We ran r2SCAN+D3(BJ) on an As atom occupying a S lattice site (site 2 of 2) in In2SeS (Pm) (1 in 8) and found that its lattice constant a is 6.888 Å, its cell length b is 3.979 Å, its length of lattice vector c is 8.531 Å, its ⟨d⟩ from the doped site to its 3 NNs is 2.590 Å and its ΔV_atom/V_atom is 0.067 %. When a Sb atom occupying a Te lattice site (site 1 of 8) in WMo3Te8 (Pm) (6.25% Sb) is calculated with PBE+D3(BJ), the lattice constant a is 6.344 Å, the cell length b is 3.465 Å, the length of lattice vector c is 13.14 Å, the ⟨d⟩ from the doped site to its 3 NNs is 2.792 Å and the ΔV_atom/V_atom is -0.600 %. When Si3C (Imm2) is calculated with DFT (r2SCAN), the lattice constant a is 3.398 Å, the cell length b is 11.55 Å, the length of lattice vector c is 6.056 Å, the calculated density is 2.692 g/cm³, the average nearest-neighbor distance ⟨d_NN⟩ is 1.930 Å and the separation of the closest pair of atoms is 1.906 Å. When N substituting for C (site 3 of 3) in 6H-SiC (P63mc) (4.17% N) is calculated with DFT-PBEsol, the lattice constant a is 3.077 Å, the length of lattice vector c is 15.08 Å, the ⟨d⟩ from the doped site to its 4 NNs is 1.915 Å and the ΔV_atom/V_atom is -0.448 %. When a sheet of TaMoSe4 is calculated with DFT-PBE, the lattice constant a is 3.406 Å, the cell length b is 5.905 Å and the z_max − z_min of the atomic positions is 3.352 Å. We ran DFT-PBEsol on Sn2Si3Ge5 (C2) and found that its lattice constant a is 12.82 Å, its cell length b is 5.764 Å and its length of lattice vector c is 9.071 Å. In the lab, LiZnSb (P63mc) shows a = 4.428, c = 7.154 Å (powder XRD). When hexagonal lithium zinc antimonide is calculated with DFT-PBEsol, the lattice constant a is 4.398 Å and the length of lattice vector c is 7.099 Å. When an Al atom occupying a Hg lattice site in K2HgO2 (I4/mmm) (1 in 5) is calculated with DFT-PBEsol, the lattice constant a is 3.885 Å, the length of lattice vector c is 13.81 Å, the ⟨d⟩ from the doped site to its 2 NNs is 1.693 Å and the ΔV_atom/V_atom is -1.353 %. Measurements on CaSe (Fm-3m) find a = 5.91 Å (host lattice for dilute Eu2+ doping) and a density of 3.806 g/cm³. When rock-salt CaSe (Fm-3m) is calculated with DFT-PBEsol, the lattice constant a is 5.876 Å, the calculated density is 3.897 g/cm³, the average nearest-neighbor distance ⟨d_NN⟩ is 2.938 Å and the mean nearest-neighbour (NN) distance of selenium for a coordination number of 6 is 2.938 Å. We ran DFT-PBEsol on Ni substituting for Cr in CrF3 (R-3c) (1 in 8) and found that its lattice constant a is 4.932 Å, its length of lattice vector c is 13.18 Å, its ⟨d⟩ from the doped site to its 6 NNs is 1.949 Å and its ΔV_atom/V_atom is -0.143 %. When Sn substituting for In (site 1 of 4) in In4P3As (P1) (1 in 16) is calculated with DFT-PBEsol, the lattice constant a is 4.193 Å, the cell length b is 7.309 Å, the length of lattice vector c is 7.291 Å, the ⟨d⟩ from the doped site to its 4 NNs is 2.601 Å and the ΔV_atom/V_atom is 1.055 %. When FeCoPtNi (P4/mmm) is calculated with DFT-PBE, the lattice constant a is 3.768 Å and the length of lattice vector c is 7.020 Å. We ran DFT-PBE on CdSiN2 (R3m) and found that its lattice constant a is 3.167 Å and its length of lattice vector c is 17.30 Å. Experiment gives CoCO3 (R-3c) a = 4.68 Å (cobaltocalcite). When calcite-type cobalt carbonate is calculated with DFT-PBEsol (remark: not the ground state), the lattice constant a is 4.621 Å and the length of lattice vector c is 14.59 Å. When an As atom occupying a S lattice site in galena (lead sulfide) (1 in 16) is calculated with DFT (r2SCAN), the lattice constant a is 5.970 Å, the ⟨d⟩ from the doped site to its 6 NNs is 2.973 Å and the ΔV_atom/V_atom is -0.238 %. We ran DFT-PBEsol on HZO (HfZrO4) (P21) and found that its lattice constant a is 5.026 Å, its cell length b is 5.047 Å, its length of lattice vector c is 5.232 Å, its calculated density is 8.352 g/cm³, its average nearest-neighbor distance ⟨d_NN⟩ is 2.061 Å and its cell angle beta (conventional cell) is 90.00 °. When N substituting for O in Ag4SO (P-43m) (1 in 4) is calculated with DFT-PBE, the lattice constant a is 5.096 Å, the ⟨d⟩ from the doped site to its 4 NNs is 2.032 Å and the ΔV_atom/V_atom is -0.832 %. We ran DFT-PBE on N substituting for C (3-fold site) in TaSiC2 (P63mc) (25% N) and found that its lattice constant a is 3.216 Å, its length of lattice vector c is 10.86 Å, its ⟨d⟩ from the doped site to its 3 NNs is 1.868 Å and its ΔV_atom/V_atom is -2.457 %. We ran DFT (r2SCAN) on Zr substituting for Hf in Hf2SiAs3 (P-4m2) (12.5% Zr) and found that its lattice constant a is 3.646 Å, its length of lattice vector c is 8.178 Å, its ⟨d⟩ from the doped site to its 9 NNs is 2.814 Å and its ΔV_atom/V_atom is 0.399 %. When a Fe atom occupying a Ga lattice site (next to 2 As and 2 Sb) in Ga3As2Sb (Imm2) (16.7% Fe) is calculated with DFT-PBEsol, the lattice constant a is 4.002 Å, the cell length b is 12.26 Å, the length of lattice vector c is 5.892 Å, the ⟨d⟩ from the doped site to its 4 NNs is 2.406 Å and the ΔV_atom/V_atom is -2.718 %. We ran DFT (LDA) on a S atom occupying an As lattice site in Al2PAs (P-4m2) (1 in 8) and found that its lattice constant a is 3.884 Å, its length of lattice vector c is 5.550 Å, its ⟨d⟩ from the doped site to its 4 NNs is 2.418 Å and its ΔV_atom/V_atom is -1.229 %. We ran rev-vdW-DF2 on CrPI (R3m) and found that its lattice constant a is 3.537 Å, its length of lattice vector c is 18.52 Å, its calculated density is 5.212 g/cm³, its average nearest-neighbor distance ⟨d_NN⟩ is 2.500 Å and its mean interlayer d-spacing is 6.172 Å. We ran DFT-PBEsol on a Fe atom occupying a Cu lattice site (12-fold site) in cuprostibite (dicopper antimonide) (1 in 16) and found that its lattice constant a is 3.957 Å, its length of lattice vector c is 6.037 Å, its ⟨d⟩ from the doped site to its 12 NNs is 2.664 Å and its ΔV_atom/V_atom is -0.396 %. We ran DFT-PBEsol on a Ti atom occupying a Zr lattice site in C15 ZrNi2 (12.5% Ti) and found that its lattice constant a is 6.843 Å, its ⟨d⟩ from the doped site to its 16 NNs is 2.835 Å and its ΔV_atom/V_atom is -1.274 %. When a Ge atom occupying an As lattice site (site 1 of 4) in Ga5PAs4 (Cm) (1 in 20) is calculated with DFT (r2SCAN), the lattice constant a is 13.17 Å, the cell length b is 3.977 Å, the length of lattice vector c is 9.729 Å, the ⟨d⟩ from the doped site to its 4 NNs is 2.407 Å and the ΔV_atom/V_atom is 0.047 %. We ran DFT (r2SCAN) on a P atom occupying a S lattice site (site 2 of 5) in a sheet of Hf2Zr3S10 (1 in 20) and found that its lattice constant a is 3.660 Å, its cell length b is 15.99 Å, its z_max − z_min of the atomic positions is 2.993 Å, its ⟨d⟩ from the doped site to its 3 NNs is 2.578 Å and its change in the in-plane area per atom is -0.614 %. We ran DFT-PBE on Ga2SbAs (Pmm2) and found that its lattice constant a is 4.240 Å, its cell length b is 12.77 Å and its length of lattice vector c is 5.963 Å. When a Pt atom occupying a Co lattice site (site 2 of 2) in Co4NiSi10 (C2/m) (25% Pt) is calculated with DFT-PBE, the lattice constant a is 12.74 Å, the cell length b is 3.828 Å, the length of lattice vector c is 9.471 Å, the ⟨d⟩ from the doped site to its 8 NNs is 2.492 Å and the ΔV_atom/V_atom is 5.237 %. When Sc3InN4 (I4/mmm) is calculated with DFT-PBE, the lattice constant a is 4.565 Å and the length of lattice vector c is 9.161 Å. When TiC (face-centred cubic, Fm-3m) is measured, the density is 4.93 g/cm³ (298 K). We ran DFT-PBEsol on titanium carbide (TiC) (I4/mmm) and found that its lattice constant a is 3.037 Å, its length of lattice vector c is 4.295 Å, its calculated density is 5.021 g/cm³, its average nearest-neighbor distance ⟨d_NN⟩ is 2.147 Å and its mean nearest-neighbour (NN) distance of titanium for a coordination number of 6 is 2.147 Å. When an As atom occupying a Se lattice site (site 4 of 4) in NbWS2Se2 (Pm) (25% As) is calculated with PBE+D3(BJ), the lattice constant a is 5.688 Å, the cell length b is 3.294 Å, the length of lattice vector c is 12.16 Å, the ⟨d⟩ from the doped site to its 3 NNs is 2.557 Å and the ΔV_atom/V_atom is -1.586 %. When MgAl7 (R-3m) is calculated with DFT (LDA), the lattice constant a is 2.783 Å, the length of lattice vector c is 59.32 Å, the calculated density is 2.669 g/cm³, the average nearest-neighbor distance ⟨d_NN⟩ is 2.783 Å and the mean nearest-neighbour (NN) distance of magnesium for a coordination number of 12 is 2.877 Å.